Simulation summary

When YRu3Al2 (P6/mmm, No. 191) is calculated with MACE-MPA-0 (machine-learned potential), the volume is 16.8 Å³ per atom.
We ran PBEsol on Mg3CdHg4O8 (Pm, No. 6) and found that its volume is 14.8 Å³ per atom.
We ran rev-vdW-DF2 on CdSnSe2 (P4/nmm, No. 129) and found that its volume is 33.0 Å³ per atom.
When Ba3ZrTi2O9 (Pmm2, No. 25) (uniaxially strained by -1% along [001]) is calculated with MACE-MPA-0 (machine-learned potential), the volume is 14.1 Å³ per atom.
We ran LDA on SnReSe4 (P2/m, No. 10) (remark: doubtful) and found that its volume is 22.1 Å³ per atom.
We ran PBE on Cd5STe4 (R3m, No. 160) and found that its volume is 34.3 Å³ per atom.
When cubic perovskite KMnF3 (ferromagnetic (001) planes stacked antiferromagnetically) is calculated with PBEsol, the volume is 14.5 Å³ per atom. Experimentally, KMnF3 (Pm-3m) has a volume of 14.66 Å³/atom (190 K, diffraction).
We ran PET-OMAD-S (machine-learned potential) on ideal β-cristobalite GeO2 (Fd-3m) and found that its volume is 20.9 Å³ per atom. In experiments on GeO2 (P42/mnm), the volume is 9.20 Å³/atom (diffraction).
We ran PBEsol on Ga6AlSb7 (Imm2, No. 44) (+1% equibiaxial strain in (001)) and found that its volume is 29.0 Å³ per atom.
We ran SCAN on TlGaTe2 (R-3m, No. 166) and found that its volume is 28.8 Å³ per atom. In the lab, TlGaTe2 (I4/mcm) shows a volume of 30.48 Å³/atom (diffraction).
When OsAl2 (I4/mmm) (+1.6% biaxial strain in the (001) plane) is calculated with PBEsol, the volume is 14.1 Å³ per atom.
We ran PBEsol on NbNiGe2Si2 (C2, No. 5) and found that its volume is 14.5 Å³ per atom.
We ran PBE on NiFe (C2/m) (+0.8% uniaxial strain along [001]) and found that its volume is 11.4 Å³ per atom. Measurements on unstrained NiFe (P4/mmm) find a volume of 11.49 Å³/atom (diffraction).
When Al2AsSb (C222, No. 21) (uniaxially strained by -3% along [100]) is calculated with PBEsol, the volume is 25.7 Å³ per atom.
We ran MACE-MPA-0 (machine-learned potential) on GaAl2BN4 (Pmm2) and found that its volume is 9.6 Å³ per atom.
We ran PBE on NdNi2P4 (Fddd, No. 70) and found that its volume is 16.4 Å³ per atom.
When GaSb is calculated with PW91, the volume is 29.8 Å³ per atom.
When zinc-blende AlP (F-43m) is calculated with PBEsol, the volume is 20.4 Å³ per atom.
When CdHgS2 (Pmm2) is calculated with Stillinger-Weber (force field), the volume is 25.0 Å³ per atom.
We ran PET-OMat-S (machine-learned potential) on CoPtCu (P3m1, No. 156) (+1.5% equibiaxial strain in (0001)) and found that its volume is 13.4 Å³ per atom.
When HfZr3Se8 (P-4m2) is calculated with r2SCAN, the volume is 24.0 Å³ per atom.
We ran PBE on LuScTa2O8 (Cm, No. 8) (uniaxially strained by -2% along [100]) and found that its volume is 14.5 Å³ per atom.
We ran PET-MAD-S 1.6 (machine-learned potential) on Cs4WTeO6 (P3) and found that its volume is 27.2 Å³ per atom.
When Pt2Si (P63/mmc) is calculated with SevenNet-0 (machine-learned potential) (remark: doubtful: it relaxed to a cell whose proportions differ from the given one's by over 8%), the volume is 14.8 Å³ per atom. Measurements on Pt2Si (I4/mmm) find a volume of 15.49 Å³/atom (diffraction).
We ran PBE on Co2CrFe3O8 (R-3m, No. 166) (+1.5% equibiaxial strain in (0001)) and found that its volume is 10.5 Å³ per atom.
When FeCoPdNi (Pmmm, No. 47) is calculated with PET-OMat-S (machine-learned potential), the volume is 12.3 Å³ per atom.
We ran r2SCAN on Pb2ZrTaO6 (P4/mmm, No. 123) (-1.5% equibiaxial strain in (001)) and found that its volume is 13.6 Å³ per atom.
We ran PW91 on AgBiSe2 (P4/mmm) and found that its volume is 25.3 Å³ per atom. Experiment gives AgBiSe2 (R-3m) a volume of 24.77 Å³/atom (diffraction).
We ran PET-MAD-S 1.6+D3(BJ) (machine-learned potential) on Zn2AsBr (P2, No. 3) (-0.8% equibiaxial strain in (001)) and found that its volume is 22.4 Å³ per atom.
When AlSb (R-3m, No. 166) (2 GPa) is calculated with r2SCAN, the volume is 21.9 Å³ per atom. In the lab, AlSb (F-43m) at ambient pressure shows a volume of 28.86 Å³/atom (diffraction).
When PdAuSn2 (P-3m1) (-0.75% uniaxial strain along [0001]) is calculated with PBE, the volume is 22.0 Å³ per atom.
When Nb2GeSn (P-6m2, No. 187) is calculated with PET-MAD-S 1.6 (machine-learned potential), the volume is 26.0 Å³ per atom.